DFT results

We ran r2SCAN+rVV10 on a 2D sheet of SnBiSbTe₄ (R3m, #160) (1-layer-thick film) (remark: doubtful) and found that its E_vac − E_CBM is 4.3 eV.

When VCo₂NiSi₂ (Pmn2₁, #31) is calculated with MACE-MPA-0 (machine-learned potential), the VRH shear modulus G is 66.75 GPa and the Young's modulus (Voigt–Reuss–Hill average) is 179.7 GPa.

We ran PBEsol on InGaSb₂ (Cm, #8) (+2% biaxial strain in the (11-20) plane ({110} of the parent cubic lattice)) and found that its average DOS within approximately ±0.4 eV of the Fermi level is 0.062 states/eV per atom.

We ran r²SCAN on a neutral Y-on-Al antisite defect in Y₂AlSi₂ (C2/m, #12) (35-atom supercell at +1.5% (001) epitaxial strain) and found that its average DOS within approximately ±0.4 eV of the Fermi level is 0.414 states/eV per atom.

We ran PBEsol on Ta₃Nb₂C₅ (C2/m, #12) and found that its average DOS within approximately ±0.4 eV of the Fermi level is 0.330 states/eV per atom.

We ran PBEsol on TaNbCN (P3m1, #156) (remark: doubtful: the cell and its end members may not have kept one structure) and found that its excess enthalpy over a mechanical mixture of P-6m2 TaNbN₂ and P-6m2 TaNbC₂ is -31.99 meV/atom.

When HfZrSi₂S₂ (Imma, #74) is calculated with r²SCAN, the computed band gap is 0.0 eV.

We ran PBEsol on PtPd₂(001) (I4/mmm, #139) (film 11.9 angstroms in thickness) and found that its E_vac − EF is 5.2 eV.

We ran PBE on Cs₂NaLiSiO₄ (P1, #1) and found that its mean separation ⟨d⟩ between sodium and its 4 closest neighbors is 2.284 angstrom.

We ran PBE on a (10-10) slab of In (indium metal) (R-3m, #166) (film 9.3 angstroms in thickness) and found that its mean NN distance is 3.104 angstrom, its slab thickness d between the centres of the outermost atoms is 7.967 angstrom and its smallest interatomic separation is 3.045 angstrom.

When a C-on-N substitution (next to 3 Si) in Ge₃Si₃N₈ (P-6, #174) (doped with 6.25% carbon) is calculated with HSE06@PBE (remark: doubtful), the computed widest DOS gap near the Fermi level EF is 1.848 eV.

We ran r²SCAN on LaBiPb₂ (P4/mmm, #123) and found that its volumetric mass density is 10.26 g/cc, its mean NN distance is 3.441 angstrom, its cell length a is 4.866 angstrom, its c is 5.212 angstrom, its mean separation ⟨d⟩ between lead and its 12 closest neighbors is 3.524 angstrom and its mean separation ⟨d⟩ between bismuth and its 12 closest neighbors is 3.524 angstrom.

We ran PBEsol on TiWAl(001) (Fmm2, #42) (film 7.0 angstroms in thickness) and found that its E_surf is 2.3 J/m^2.

When SnGe₇Se₅Te₂S (Pm, #6) is calculated with LDA (remark: doubtful: it includes the strain energy of another functional's geometry), the excess enthalpy over a mechanical mixture of Pm SnGe₇Se₅Te₃ and Pm SnGe₇Se₅S₃ is 6.976 meV/atom.

When the (100) surface of WMoGe2Si2 (Cmmm) (7.0 Å film) is calculated with PET-OMAD-S (machine-learned potential), the E_surf is 1.9 J/m^2.

We ran PBE on SnPb₃F₈ (Pm-3m, #221) (remark: doubtful: it includes the strain energy of another functional's geometry) and found that its formation enthalpy is -2.3 eV per atom.

We ran PBE on the (010) surface of orthorhombic ZnSb (Pbca) (7.8 Å film) and found that its E_surf is 0.3 J/m^2.

When Au₆CdZrSe₆ (R3, #146) is calculated with PBEsol, the cell length a is 7.711 angstrom, the c is 19.75 angstrom, the volumetric mass density is 9.107 g/cc, the mean NN distance is 2.516 angstrom and the mean separation ⟨d⟩ between selenium and its 3 closest neighbors is 2.563 angstrom.

When SnSi₄C₃Ge₂(11-20) (P3m1, #156) (film 3.5 angstroms in thickness) is calculated with PBE+D3(BJ) (remark: doubtful: it includes the strain energy of another functional's geometry), the E_surf is 0.7 J/m^2.

When Mg₃CdO₄(010) (C2/m, #12) (film 7.7 angstroms in thickness) is calculated with PBEsol (remark: doubtful: it includes the strain energy of another functional's geometry), the E_surf is 2.1 J/m^2.

We ran PBEsol on a neutral interstitial N atom in Ag (metallic silver) (27 atoms per supercell) and found that its average DOS within approximately ±0.4 eV of the Fermi level is 0.273 states/eV per atom.

We ran LDA on ScInN₂ (P4/mmm, #123) and found that its formation enthalpy is -1.1 eV per atom.

We ran vdW-DF-cx on a 2D sheet of Mo₂SeTe₃ (Pmn2₁, #31) (2-layer) and found that its computed band gap is 0.9 eV.

When ScMnNi₂P₂(010) (Pmc2₁, #26) (film 13.7 angstroms in thickness) is calculated with PBEsol, the E_vac − EF is 3.1 eV.

When a 2D sheet of hexagonal molybdenum(IV) telluride (3-layer) is calculated with HSE06@PBE, the E_vac − E_CBM is 3.6 eV. Measurements on MoTe2 (P63/mmc) find an electron affinity of 4.14 eV (film, 5.6 nm, UPS valence edge combined with the Tauc gap).

When a neutral O vacancy (next to 1 Ir and 2 Ti) in TiIrO4 (Cmmm) (24-atom cell, from the pure elements) is calculated with PBEsol, the formation energy is 3.8 eV.

We ran r²SCAN on LaNiSi(100) (I4₁md, #109) (film 6.3 angstroms in thickness) and found that its average DOS within approximately ±0.2 eV of the Fermi level is 0.764 states/eV per atom.

When a 2D sheet of Nb₂S₅ (Pmmn, #59) (2-layer) is calculated with r2SCAN+D3(BJ), the E_vac − E_CBM is 5.9 eV.

When Ga₄AlAs₄Sb(010) (Cm, #8) (film 4.1 angstroms in thickness) is calculated with r2SCAN+rVV10, the ionization energy is 5.4 eV.

We ran PET-OMat-S (machine-learned potential) on IrCu₂Al₃ (Cmmm, #65) and found that its formation enthalpy is -0.5 eV per atom.

When a (010) slab of demicheleite-(I) (bismuth thioiodide) (film 6.3 angstroms in thickness) is calculated with r²SCAN, the E_surf is 0.4 J/m^2.

We ran PBEsol on Pb₂ZrTiO₆ (lead zirconate titanate 50/50) (P4/mmm, #123) and found that its directionally averaged hole effective mass (harmonic mean) is 0.431 m_e.